Simulation summary

DFT (PBEsol) run on β-gallium(III) selenide, biaxial ε∥ = -0.75%, (001) plane finished: lattice parameter a = 6.614 Å, unit-cell parameter b = 11.58 Å, c-axis lattice parameter = 6.662 Å, density ρ = 5.174 g/cc, mean distance to the closest neighbouring atom = 2.398 Å, min. Se–1NN distance = 2.353 Å [measured: Ga2Se3 (Cc): a = 6.66 Å (diffraction structure determination, on the paper's own axes)]
SevenNet-0 (machine-learned potential) run on hcp silver [P6₃/mmc] (remark: without LO-TO splitting) finished: maximum zone-center phonon frequency (no LO-TO splitting) = 155 cm^-1
DFT (PBE) run on tetragonal KAlF₄ (potassium tetrafluoroaluminate) [I4̄m2], [100], [001] shear strain component = +3% finished: relative permittivity εr (electronic contribution, averaged over directions) = 1.820
DFT (PBE) run on Mn2CoAuSb2 [R3m] finished: DOS within ~0.2 eV of EF = 0.321 states/eV per atom, electron spin polarization in an energy window around EF = 78.48 %, largest atomic spin magnetic moment = 3.730 μ_B
PW91 run on tetragonal AsHLi₄ [I4₁/a], -2.25% [001] uniaxial strain, lateral dimensions fixed finished: electron band mass = 0.31 m0
PW91 run on hexagonal AuInLa [P6̄2m], lattice parameters set to LaRhIn values finished: calculated band gap = 0.0 eV
EAM (force field) run on CoFe [Imma], +1.6% biaxial strain in the (001) plane finished: energy relative to the unstrained structure = 6.054 meV per atom, avg. in-plane stress (+ = tension) = 5.129 GPa
rev-vdW-DF2 run on WMo3Se8 [Pmm2] finished: lattice parameter a = 3.302 Å, unit-cell parameter b = 13.08 Å, c-axis lattice parameter = 5.720 Å, density ρ = 7.417 g/cc, mean distance to the closest neighbouring atom = 2.538 Å
DFT (PBEsol) run on cubic Al₄HgMgO₈ [F4̄3m] (remark: doubtful) finished: reciprocal of the direction-averaged inverse hole effective mass = 0.882 m0
DFT (PBEsol) run on rhombohedral Mo₃Si₂Zr₃ [R32], biaxial ε∥ = -2%, (0001) plane finished: DOS within ~0.2 eV of EF = 1.110 states/eV per atom, energy relative to the unstrained structure = 12.35 meV per atom, avg. in-plane stress (+ = tension) = -5.879 GPa
DFT (PBEsol) run on zinc-blende HfC [F-43m] finished: density ρ = 10.15 g/cc, mean distance to the closest neighbouring atom = 2.163 Å, lattice parameter a = 4.995 Å, mean bond length between the Hf site and its 4 nearest neighbours = 2.163 Å [measured: HfC (fcc, Fm-3m): density = 12.76 g/cm³]
GW (G0W0@PBEsol) run on MgZnO2 [Pmc21], +3% uniaxial strain along [100] finished: calculated band gap = 3.8 eV [measured: Mg0.5Zn0.5O (alloy): band gap = 4.5 eV (film, metastable solid solution)]
LAK run on Pb7Ge3Sn4 [R3m], at 1.5 GPa finished: calculated band gap = 0.0 eV
SCAN run on LaScBr4Cl2 [Pm], -1.5% uniaxial strain along [001] (remark: doubtful: the cell may not be fully relaxed) finished: calculated minimum direct energy gap = 2.783 eV
MACE-MPA-0 (machine-learned potential) run on hexagonal RuSiZr [P6̄2m], under 6 GPa finished: volume per atom = 16 Å3/atom [measured: RuSiZr (P-62m) at ambient pressure: volume = 15.78 Å³/atom (diffraction)]
PBE+U run on K3Ni2O4 [Cmcm] finished: lattice parameter a = 6.133 Å, unit-cell parameter b = 9.133 Å, c-axis lattice parameter = 10.74 Å [measured: a = 6.04, b = 9.04, c = 10.56 Å (diffraction, on the paper's own axes)]
DFT (PBEsol) run on Cs2Ge2Cl3Br3 [Cm] finished: volume per atom = 32 Å3/atom
LAK run on orthorhombic AgCuInIr [Pmmm] finished: DOS within ~0.2 eV of EF = 0.257 states/eV per atom, Fermi-surface average of vF = 7.409 10⁵ m/s
HSE06@PBE run on ReO3-type tungsten trioxide, +1.5% (001) biaxial strain, out-of-plane dimension fixed finished: calculated band gap = 2.1 eV [measured: WO3 (P21/c): band gap = 2.6 eV (n-type)]
DFT (PBEsol) run on monoclinic Pb₃S₅SeSn₃ [Cm], biaxial ε∥ = -1.5%, (001) plane finished: volume per atom = 25 Å3/atom
Tersoff (force field) run on orthorhombic GeSi₇ [Amm2], under 1.5 GPa finished: frequency of the lowest Γ-point optical mode (negative values denote imaginary frequencies) = 136.3 cm^-1
SevenNet-l3i5+D3(BJ) (machine-learned potential) run on rhombohedral BiLaO₃ [R3c], +1% strain applied along the [0001] axis finished: energy relative to the unstrained structure = 0.230 meV per atom, uniaxial tensile stress (negative in compression) = 0.434 GPa
PBE+D3(BJ) run on rhombohedral ClLaLiP [R3m] finished: density ρ = 3.700 g/cc, mean distance to the closest neighbouring atom = 2.764 Å, lattice parameter a = 4.173 Å, c-axis lattice parameter = 18.95 Å, mean bond length between the La site and its 6 nearest neighbours = 2.913 Å
DFT (PBEsol) run on HgZn3S2Te2 [P3m1], -3% biaxial strain in the (0001) plane finished: lattice parameter a = 4.009 Å, c-axis lattice parameter = 27.69 Å, density ρ = 6.172 g/cc, mean distance to the closest neighbouring atom = 2.425 Å, min. Te–1NN distance = 2.551 Å, first-shell Te bond distance (max.) = 2.760 Å